Computed values

hybrid DFT (HSE06) predicts that K2PbBr6 (space group I4/m) has an optical absorption threshold at 10 per micron of 2.494 eV, a reflectance R at λ = 589 nm of 14.09 %, a refractive index at a wavelength of 589 nm of 2.185, an extinction coefficient at 589 nm of 0.171, a refractive index at a wavelength of 193 nm of 2.277 and an extinction coefficient at 193 nm of 0.122. PBE+U gives TmFeGe2O7 (space group C2/m) a formation energy per atom of -2.5 eV atom⁻¹. DFT (r2SCAN) predicts that Cs2KVBr6 (space group Fm-3m) (spins alternating (111) planes) has a largest atomic spin magnetic moment of 1.962 μ_B. SOGGA predicts that TiW2Al6 (space group C222) has a V/N of 15 Å³/atom. optPBE-vdW predicts that AuInO2 (space group P6_3/mmc) (constrained to the AuBiO2 lattice) has a N(E) within ~0.2 eV of EF of 0.384 states/eV per atom. hybrid DFT (HSE06) predicts that V6MnCo (space group Cmmm) has a V/N of 12 Å³/atom. vdW-DF-C09 gives LiNbIrIn (space group F-43m) a formation energy per atom of -0.4 eV atom⁻¹. hybrid DFT (HSE06) gives MgZn4Se2Te3 (space group R3m) (+2% uniaxial deformation along [11-20], cell otherwise fixed) a theoretical bandgap energy of 1.5 eV. Experimentally, BaSnO3 (Pm-3m) has a transverse speed of sound of 3.81 km/s (at 95% of the theoretical density, at room temperature, by ultrasonic pulse-echo, on a sintered polycrystal). Experimentally, BaSnO3 (cubic, Pm-3m) has a Poisson's ratio of 0.22 (ceramic, 298 K, about 95% dense, derived from measured E and G), a longitudinal speed of sound of 6150 m/s, or 6.15 km/s (single crystal, 298 K, flux-grown) and a Debye temperature of 522 K (ceramic, from elastic constants). hybrid DFT (HSE06) gives BaSnO3 (space group R-3m) a stiffness matrix element C33 of 238.6 GPa, a stiffness matrix element C44 of 18.40 GPa, a νH of 0.338, an aggregate compressional wave velocity VP of 4.853 km s⁻¹, a transverse wave speed cT in a polycrystalline solid of 2.402 km s⁻¹ and a Debye temperature from elastic constants of 322.7 K. PBEsol+DMFT predicts that Co2AgCu2In (space group P-6m2) has a largest lasting magnetic moment of any d shell in the paramagnetic regime of 1.299 μ_B, a highest instantaneous on-site magnetic moment of the d electrons of 1.725 μ_B and an effective mass enhancement of 3.660. PBE0@PBE gives In6WO12 (space group R-3) a theoretical minimum direct energy gap of 4.397 eV. r²SCAN+SOC gives Ba2FePbS6 (space group P4/mmm) a N(E) within ~0.2 eV of EF of 0.525 states/eV per atom, a largest atomic spin magnetic moment of 3.197 μ_B and a largest magnitude of the atomic orbital moment μL of 0.063 μ_B. MACE-MPA-0 (machine-learned potential) predicts that Ca2CrN3 (space group P-1) has a formation energy per atom of -1.0 eV atom⁻¹. AM05 gives Sr2Sn2Bi (space group Cmmm) (remark: doubtful: it includes the strain energy of another functional's geometry) a formation energy per atom of -0.6 eV atom⁻¹. SevenNet-l3i5 (machine-learned potential) predicts that Ca2Ni3 (space group P-3m1) has an incompressibility of 49 GPa. HISS gives BaFeCoP2 (space group C2) (remark: doubtful: it includes the strain energy of another functional's geometry) a total-energy difference E − E(ordered I-4m2) of 9.313 meV atom⁻¹. DFT (PBEsol) gives TaNbRe4Mo2 (space group P-4m2) a formation energy per atom of -0.1 eV atom⁻¹. Measurements on C6H4BrNO3 (P21/c) find a volume of 12.58 Å³/atom (293 K, diffraction). r²SCAN+rVV10 gives C6H4BrNO3 (space group P2_1/c) a V/N of 12 Å³/atom. DFT (r2SCAN) gives Ti5Al2C3 (space group R-3m) (ε_biax = +2% in the (11-20) plane, all other strains zero) a N(E) within ~0.2 eV of EF of 0.324 states/eV per atom, a strain-induced change in total energy of 12.29 meV atom⁻¹ and a half-trace of the in-plane stress tensor (compression negative) of 7.145 GPa. MACE-MPA-0 (machine-learned potential) gives MgCd2Sc6Al3 (space group C2/m) a V/N of 21 Å³/atom. hybrid DFT (HSE06) gives Mg6SnO8 (space group Fm-3m) a theoretical bandgap energy of 5.6 eV. DFT (r2SCAN) predicts that Co4Al3Si (space group R3) (sheared by +1.8% between the [1-100] and [0001] axes) has a mean NN distance of 2.313 Å, a shortest bond length from Al to its first coordination sphere of 2.349 Å and a longest Al bond length in the first coordination shell of 2.837 Å. DFT (r2SCAN) gives BaScCuSe3 (space group Cmcm) (+3% uniaxial strain parallel to [100]) a longest Sc bond length in the first coordination shell of 2.798 Å and an average strain perpendicular to the loading direction of -0.740 %. DFT (PBEsol) gives Pt4Cu5Al3 (space group P3m1) a V/N of 13 Å³/atom. DFT-LDA predicts that TaPd2Ni (space group I4/mmm) has a V/N of 14 Å³/atom. DFT (r2SCAN) predicts that Ni8Sn3 (space group C2/m) has a N(E) within ~0.4 eV of EF of 0.879 states/eV per atom, a Hill-averaged shear modulus GH of 56.71 GPa, an isotropic Young's modulus in the Voigt–Reuss–Hill (VRH) scheme of 153.7 GPa, a νH of 0.355, an aggregate compressional wave velocity VP of 5.108 km s⁻¹ and a transverse wave speed cT in a polycrystalline solid of 2.419 km s⁻¹. PET-MAD-S 1.6 (machine-learned potential) gives TaIr3Ga2 (space group P4/mmm) (at a pressure of 5 GPa) a V/N of 14 Å³/atom. GLLB-SC predicts that Mg5SeTe4 (space group I-4) has an average electron effective mass of 0.21 m0. DFT (PBEsol) predicts that TaRhAu (space group I4mm) has a reflectance R at λ = 589 nm of 50.26 %, a refractive index at a wavelength of 589 nm of 5.181, an extinction coefficient at 589 nm of 1.859, a refractive index at a wavelength of 193 nm of 1.530 and an extinction coefficient at 193 nm of 2.343. rSCAN gives MgHgTe2 (space group Pmn2_1) a formation energy per atom of -0.6 eV atom⁻¹. PET-OMAD-S (machine-learned potential) predicts that Mg2RuGa (space group P6_3/mmc) has a softest optical mode frequency at q = 0 (negative if unstable) of 82.97 cm⁻¹. PBE0 gives Sr2Ca2SiGe (space group Imma) a theoretical minimum direct energy gap of 1.638 eV.